Computed values

At the PBEsol+D3 level, CdZn3O4 (Cm) ((001) biaxial strain, ε = +3.6%) shows a calculated band gap of 0.3 eV. In experiments on CdZn3O4 (alloy, P63mc), the band gap is 2.46 eV (film, near-band-edge luminescence).

At the HSEsol level, Lu4Ti3O12 (R-3) (at 4 GPa) shows a calculated band gap of 4.2 eV.

According to hybrid DFT (HSE06), LiNbO3-type nickel titanate has a calculated band gap of 4.0 eV.

According to GW (G₀W₀@PBE), half-Heusler TiPtGe (F-43m) (+2.4% uniaxial strain along [001]) has a calculated band gap of 1.2 eV.

At the HSEsol level, Sn4S3Se5 (Cm) ((100) biaxial strain, ε = +1%) shows a calculated band gap of 1.2 eV.

According to WC, InGa4P5 (Imm2) (under uniaxial strain of +3% in the [100] direction) has a calculated band gap of 1.0 eV.

At the DFT (LDA) level, cadmium iodide (P4_2/nmc) shows a calculated band gap of 1.9 eV. Measurements on CdI2 (phase not stated) find a band gap of 3.1 eV (bulk).

According to DFT-PBEsol, Al4Sb3As (P-43m) has a calculated band gap of 0.7 eV.

At the HSEsol level, cubic strontium titanate (Pm-3m) (under uniaxial strain of +2% in the [110] direction) shows a calculated band gap of 3.2 eV. In the lab, unstrained SrTiO3 (Pm-3m) shows a band gap of 3.2 eV (powder, photoelectrochemical photocurrent spectrum).

According to PBEsol0, Ge5Si3 (P3m1) (under uniaxial strain of -1.6% in the [11-20] direction) has a calculated band gap of 1.3 eV.

At the DFT (LDA) level, MoReSe4 (P-6m2) (at 2 gigapascals) shows a calculated band gap of 0.0 eV.

According to revPBE, Hf2MoN3 (P-3m1) (same cell size and shape as Hf2ZrN3) has a calculated band gap of 0.0 eV.

At the DFT-PBE level, ScLuAl2O6 (Pmma) shows a calculated band gap of 3.7 eV.

At the DFT-PBEsol level, a two-dimensional (2D) nanosheet of In3SbTe6 shows a calculated band gap of 0.1 eV.

At the rev-vdW-DF2 level, Al4B2N3As3 (P3m1) shows a calculated band gap of 0.0 eV.

At the GW (G₀W₀@PBE) level, Ge2NI (Pmn2_1) shows a calculated band gap of 1.2 eV.

According to DFT (r2SCAN), AlBN2 (Pmm2) (at 4.5 gigapascals) has a calculated band gap of 3.3 eV.

According to GFN1-xTB (tight binding), GeSi7 (R3m) ((0001) biaxial strain, ε = +2%) has a calculated band gap of 0.4 eV.

According to GW (G₀W₀@PBE), RbBr2Cl (P4/mmm) (remark: doubtful: the step to a band edge, which was taken from another method's bands, may not hold here) has a calculated band gap of 3.8 eV.

At the DFT-PBEsol level, PZT 50/50 (Pmm2) ((100) biaxial strain, ε = +0.5%) shows a calculated band gap of 2.2 eV.

According to DFT-PBE, Sn3N4 (I-43d) has a calculated band gap of 0.3 eV. Experiment gives Sn3N4 (γ, spinel, Fd-3m) a band gap of 1.55 eV.

According to DFT-PBEsol, RbNbO3 (Pm-3m) has a calculated band gap of 1.4 eV.

According to PBE+D3(BJ), Ga4Te3Se (P3m1) ((0001) biaxial strain, ε = +0.75%) has a calculated band gap of 0.2 eV.

According to GLLB-SC, GeSi3O8 (C2) ((001) in-plane biaxial strain of +1%, no out-of-plane cell relaxation) has a calculated band gap of 8.0 eV.